## SrCu$_{2}$Al (C2/m)
HISS+SOC results
volume: 21.6 Å³/atom

## RbK2LaBr6 (R3), on the lattice of RbK2LaI6
DFT-r2SCAN results
remark: without LO-TO splitting
highest zone-center phonon frequency: 144 cm-1

## BaZnGe (Cmcm)
DFT-PBEsol results
volume: 26.6 Å³/atom
lab value: BaZnGe (P63/mmc): volume 27.68 Å³/atom (diffraction)

## Mg2CdZnSe4 (Amm2)
DFT-PBEsol results
lowest optical phonon at the zone centre (negative if imaginary): 36.41 cm⁻¹
mean electronic relative permittivity: 5.997
long-wavelength refractive index (mean over directions): 2.449

## ordered Ba$_{0.5}$Sr$_{0.5}$Sn$_{0.5}$Ge$_{0.5}$ (Amm2)
DFT-r2SCAN results
volume: 34.3 Å³/atom

## Ag$_{2}$ZnPbTe$_{4}$ (I-42m)
MACE-MPA-0 (machine-learned potential) results
lowest optical phonon at the zone centre (negative if imaginary): 30.48 cm⁻¹

## Ti2ZnAl3 (R-3m)
PBEsol+SOC results
density of states within about 0.2 eV of the Fermi level: 0.629 states/eV per atom

## Ca2SnSe2S (Imm2)
DFT-PBEsol results
remark: without LO-TO splitting
highest zone-center phonon frequency: 214 cm-1

## PdPbF$_{6}$ (R-3m)
DFT-PBEsol results
calculated band gap: 1.35 eV

## VPd3 (Pm-3m)
LAK results
remark: not the ground state
density of states within about 0.2 eV of the Fermi level: 1.212 states/eV per atom
mean Fermi velocity: 2.577 10⁵ m/s
spin polarisation near the Fermi level: 77.25 %
largest spin moment on one atom: 1.739 μB

## GaAsSiO (P4/nmm)
MS-PBEl results
density of states within about 0.2 eV of the Fermi level: 0.276 states/eV per atom

## MgTiNi2 (Fm-3m)
PET-OMat-S (machine-learned potential) results
shear modulus (Hill average): 50.38 GPa
Young's modulus (Hill average): 133.2 GPa
elastic constant C11: 167.3 GPa
elastic constant C12: 103.7 GPa
elastic constant C44: 68.57 GPa
Poisson's ratio (Hill average): 0.322

## SbNbO4 (P21/c)
DFT-r2SCAN results
formation energy: -2.26 eV/atom

## In$_{2}$Te (P-3m1)
DFT-PBEsol results
remark: doubtful
mean Fermi velocity: 8.217 10⁵ m/s

## ordered Ba$_{0.5}$Ca$_{0.5}$NbB$_{4}$ (Immm)
PET-MAD-S 1.6 (machine-learned potential) results
shear modulus (Hill average): 150.4 GPa
Young's modulus (Hill average): 345.9 GPa
highest zone-centre vibration of the computed cell: 785.3 cm⁻¹
energy of mixing from CaNbB4 and BaNbB4 in the P6/mmm structure: 58.87 meV/atom
Poisson's ratio (Hill average): 0.150
longitudinal speed of sound in a polycrystal: 8.100 km/s

## NiBaO2 (Cmcm, No. 63), +2.4% shear strain between [001] and [010]
TPSSh results
calculated smallest direct gap: 1.783 eV
energy relative to the unstrained cell: 0.648 meV/atom
shear stress: 0.556 GPa

## SrAsPN4 (Cc)
DFT-PBEsol results
transverse speed of sound in a polycrystal: 3.635 km/s
elastic Debye temperature: 508.0 K

## Ba$_{2}$BiI (R-3m)
PET-OMAD-S (machine-learned potential) results
remark: without LO-TO splitting
highest zone-center phonon frequency: 95 cm-1

## RhPt (P4/nmm)
DFT-r2SCAN results
elastic Debye temperature: 346.2 K

## HfZrSnS6 (Cm)
r2SCAN+rVV10 results
density: 4.669 g/cm³
mean distance to the nearest neighbour: 2.532 Å
lattice constant a: 13.39 Å
lattice constant b: 3.648 Å
lattice constant c: 8.749 Å
β of the conventional cell: 104.9 °

## ordered ZrW$_{0.5}$Mo$_{1.5}$N$_{3}$ (P312)
PET-OMat-S (machine-learned potential) results
bulk modulus: 293 GPa

## Ga2AlN3 (I-4m2)
DFT-PBEsol results
lowest optical phonon at the zone centre (negative if imaginary): 171.9 cm⁻¹

## Y$_{2}$PtCu (Amm2)
DFT-r2SCAN results
formation energy: -0.85 eV/atom

## CaNiLiGa (R3m)
DFT (LDA) results
density of states within about 0.2 eV of the Fermi level: 0.631 states/eV per atom

## ordered SeIBr$_{0.5}$Cl$_{0.5}$ (P1)
GW (G0W0@r2SCAN) results
calculated band gap: 2.07 eV

## ScIn$_{2}$Al (P4/mmm), on the lattice of YIn2Al
HSE12s results
remark: without LO-TO splitting
highest zone-center phonon frequency: 207 cm-1

## KLiCdO$_{2}$ (P3m1)
DFT-r2SCAN results
formation energy: -1.50 eV/atom

## Mg$_{2}$H$_{2}$O$_{3}$ (P-3m1), -3% uniaxial strain along [11-20], other dimensions held
PET-OMAD-S+D3(BJ) (machine-learned potential) results
lowest optical phonon at the zone centre (negative if imaginary): -148.9 cm⁻¹

## ordered Mo$_{0.5}$W$_{0.5}$O$_{2}$Cl$_{2}$ (Pm)
HSE06+BSE results
binding energy of the lowest direct exciton: 1.348 eV
energy of the lowest bright exciton: 2.476 eV

## rhombohedral caesium germanium chloride (R3m)
DFT-HSE06 results
calculated smallest direct gap: 3.076 eV

## L12 Pt$_{3}$Ag (Pm-3m), +2.4% biaxial strain in the (001) plane
EAM (force field) results
volume: 15.3 Å³/atom
lab value: unstrained Pt3Ag (Pm-3m): volume 14.83 Å³/atom (diffraction)

## VNi$_{5}$ (C2/m), +1.5% uniaxial strain along [001], other dimensions held
PET-OMat-S (machine-learned potential) results
remark: without LO-TO splitting
highest zone-center phonon frequency: 267 cm-1